First-principles data

compound	space group	system	method	remark	result	measured
Mo3InS3	P6_3/m, #176	-	r²SCAN	-	cell volume per atom 20.8 Å³ per atom	-
Pb2SSe	R-3m, #166	+1% (0001) biaxial strain	PBEsol	-	cell volume per atom 27.3 Å³ per atom	-
MgZnAl4O8	F-43m, #216	+1.5% (001) biaxial strain	PBE	-	cell volume per atom 9.9 Å³ per atom	-
β-diantimony tetroxide	-	-	PBEsol	-	E_f -1.49 eV atom⁻¹	Sb2O4 (phase not stated): formation enthalpy -209.8 kcal/mol (calorimetry)
CuSnO2	P4mm	-	PBE+D3(BJ)	-	density ρ 5.815 g/cc; mean distance to the closest neighbouring atom 2.032 Å; a-axis lattice constant 3.847 Å; unit-cell parameter c 4.134 Å; ⟨d_NN⟩ (Cu site, 4-fold coordination) 1.955 Å	-
Sc2Fe17C3	R-3m	-	PBEsol	-	cell volume per atom 11.1 Å³ per atom	-
B2 VFe	-	-	PBE	-	cell volume per atom 12.0 Å³ per atom	volume 12.32 Å³/atom (diffraction)
BeCd3O4	I-42m, #121	-	PBEsol	-	hole effective mass (harmonic mean over directions) 1.512 mₑ	-
beta-lithium antimonide	-	-	revPBE+D3(BJ)	-	cell volume per atom 15.6 Å³ per atom	volume 17.64 Å³/atom (diffraction)
Ga4AlP5	I-4m2, #119	-	LDA	doubtful	CBM effective mass 0.34 mₑ	-
HfZr2VSe8	P3m1, #156	-	rev-vdW-DF2	-	E_f -1.16 eV atom⁻¹	-
CdO	F-43m	-	PBEsol+D3	-	isotropic shear modulus μ (Hill approximation) 15.81 GPa; modulus of elasticity (Hill average) 45.29 GPa; elastic tensor component C44 28.15 GPa	-
Hg2SSe	P3m1, #156	-	PBE	doubtful	isotropic shear modulus μ (Hill approximation) 13.77 GPa; modulus of elasticity (Hill average) 37.51 GPa; elastic tensor component C11 64.56 GPa; elastic tensor component C12 39.93 GPa; elastic tensor component C13 30.89 GPa; elastic tensor component C33 76.89 GPa	-
In2NP	P-3m1, #164	-	TPSS	-	near-Fermi-level density of states (DOS, window half-width ≈ 0.2 eV) 0.386 states/eV per atom; mean Fermi velocity ⟨v_F⟩ 6.889 10⁵ m/s	-
Ba2ZrHfO6	P4/mmm, #123	-	PBE	-	density ρ 7.091 g/cc; mean distance to the closest neighbouring atom 2.280 Å; a-axis lattice constant 4.216 Å; unit-cell parameter c 8.434 Å; ⟨d_NN⟩ (Hf site, 6-fold coordination) 2.106 Å	-
ZrCl4	P2/c	+1.5% shear strain between [010] and [001]	HSE06@PBE	-	calculated minimum direct energy gap 5.195 eV	-
hcp Fe	P63/mmc	-	PBE	doubtful	lowest zone-centre optic mode frequency (negative when imaginary) 234.3 1/cm	-
Tl9Sb2AsS9	P3m1	+1% biaxial strain in the (11-20) plane	PET-OMAD-S (machine-learned potential)	-	cell volume per atom 26.6 Å³ per atom	-
LuSc2N3	Immm, #71	+1.6% uniaxial deformation along [001]	PBE	-	cell volume per atom 12.3 Å³ per atom	-
alpha-SnSe	Pnma	+0.75% shear strain between [001] and [100]	rev-vdW-DF2	-	CBM effective mass 0.15 mₑ	-
PtLiSi	F-43m, #216	-	r²SCAN	-	E_f -0.59 eV atom⁻¹	-
InTiAs2	P3m1, #156	-	MS2	doubtful: it includes the strain energy of another functional's geometry	E_f -0.20 eV atom⁻¹	-
HfZrO4 (HZO)	P-4m2, #115	-1.5% uniaxial deformation along [001]	LDA	-	cell volume per atom 10.6 Å³ per atom	-
Ti2CO2	I-4m2, #119	+2% uniaxial deformation along [100]	PET-MAD-S 1.6 (machine-learned potential)	-	strain energy per atom 2.689 meV per atom; uniaxial tensile stress (negative in compression) 3.332 GPa	-